Comparing methods with experiment: lattice constant a

inverse Heusler Mn2NiGa (F-43m). Calculations give 6.019 Å with DFT (r2SCAN). Measurements give 5.9 Å (cubic austenite) and 5.907 Å (cubic parent phase, Hg2CuTi type).

calcite LuBO3 (R-3c). Calculations give 4.921 Å with DFT-PBE, 4.927 Å with DFT (r2SCAN) and 4.921 Å with DFT-PBEsol. Measurements give 4.913 Å (calcite type) and 4.914 Å (powder diffraction).

ZrCo3B2 (R-3m). Calculations give 8.343 Å with DFT (r2SCAN) and 8.402 Å with DFT-PBE. In the lab it is 8.427 Å (polycrystal, powder XRD).

antifluorite Mg2Ge (Fm-3m). Calculations give 6.285 Å with DFT (LDA), 6.377 Å with PBE0 and 6.355 Å with DFT (r2SCAN). In the lab it is 6.39 Å.

SrMnO3 (Pm-3m). Calculations give 3.773 Å with DFT-PBEsol. Measurements give 3.806 Å (room-temperature powder XRD) and 3.804 Å (cubic perovskite, powder, diffraction).

HoRu2Ge2 (I4/mmm). Calculations give 4.209 Å with DFT-PBEsol. Experiment gives 4.211 Å (CeAl2Ga2 type).

rock-salt UAs. Calculations give 5.685 Å with DFT-PBEsol. In the lab it is 5.77 Å (NaCl type).

β-Cu2HgI4 (I-42m). Calculations give 6.177 Å with hybrid DFT (HSE06), 6.156 Å with DFT-PBE and 6.087 Å with DFT (r2SCAN). Measurements give 6.078 Å (β).